Computed values

A (111) slab of AlCu3 (thickness of about 8 Å, with substitution of the outermost Al by In) was studied in PBE, where its work function equals 4.38 eV.

Within PBEsol, the (0 1 0) surface plane of ordered Hf0.5Ti0.5Si in No. 11 (3.7 Å thick) is found to have a work function of 4.21 eV.

The (11-20) surface plane of TaSiC2 in No. 156 (9.7 Å thick) was studied in LDA, where its work function equals 4.05 eV.

The (1 0 0) surface plane of ordered Ta0.5Nb0.5N in No. 44 (4.4 Å thick) was studied in PBEsol, where its work function equals 4.05 eV.

The (1 1 1) surface plane of Pt3Cd in No. 221 (4.6 Å thick) was studied in vdW-DF-C09, where its work function equals 5.09 eV.

Within r2SCAN, the (11-20) surface plane of C40 molybdenum disilicide (6.1 Å thick) is found to have a work function of 4.26 eV. Experimentally, MoSi2 (I4/mmm) has a work function of 4.73 eV.

Within PBE, the (10-11) surface plane of Sb3In2 in No. 164 (10.7 Å thick) is found to have a work function of 4.38 eV.

The (1 0 0) surface plane of TiMn2Sn in No. 40 (6.6 Å thick) was studied in PBEsol, where its work function equals 4.30 eV.

Within r2SCAN, the (001) surface of Pd4Se in P-421c (11.3 Å film) is found to have a work function of 4.72 eV.

The (0001) surface plane of ordered W0.75Mo0.25 in No. 166 (5.5 Å thick) was studied in PBEsol, where its work function equals 4.22 eV.

Within PBEsol, the (101) surface of LaMn2Ge2 in I4/mmm (11.4 Å film) is found to have a work function of 4.36 eV.

Within PBEsol, the (1 0 0) surface plane of TaW in No. 65 (6.5 Å thick) is found to have a work function of 3.37 eV.

Within PW91, the (1 0 0) surface plane of LiAl3 in No. 139 (12.1 Å thick) is found to have a work function of 4.09 eV.

Within PBE+D3(BJ), a freestanding sheet of HfSTe in No. 156 (number of layers: 2) (remark: doubtful) is found to have a work function of 4.63 eV.

A (001) film of W2Re (about 13 Å thick ({110} on the underlying cubic axes), with Mo for the outermost W) was studied in r2SCAN, where its work function equals 4.72 eV.

Within PBE, the (1 0 0) surface plane of MnFeGe2 in No. 4 (13.9 Å thick) is found to have a work function of 4.21 eV.

Within LDA, the (101) surface of Y2BiO2 in I4/mmm (7.4 Å film) is found to have a work function of 3.03 eV.

Within r2SCAN, the (010) surface of Ni3In2Sb2 in Cm (8.1 Å film) is found to have a work function of 4.50 eV.

Within RPBE, a (010) slab of Cu2Al3 (roughly 9 Å in thickness, corresponding to a {331} face of the cubic parent) is found to have a work function of 4.06 eV.

The (1 1 0) surface plane of CsCl-type nickel monoaluminide (16.4 Å thick) was studied in PBE, where its work function equals 4.76 eV. In the lab, it shows a work function of 4.81 eV (CsCl structure (B2), (110) face, photoemission low-energy cutoff).

The (0 0 1) surface plane of lutetium nitride in No. 225 (11.9 Å thick) was studied in PBE, where its work function equals 3.14 eV.

The (10-10) surface plane of TiMoN2 in No. 164 (9.8 Å thick) was studied in PBEsol, where its work function equals 4.29 eV.

Within rSCAN, the (10-10) surface of 4H-Cu in P63/mmc (4.5 Å film) is found to have a work function of 4.83 eV. In experiments on Cu (Fm-3m), the work function is 4.7 eV (approximate value, photoelectric).

Within PBEsol, the (1 0 0) surface plane of TiSiGe in No. 43 (4.9 Å thick) is found to have a work function of 4.74 eV.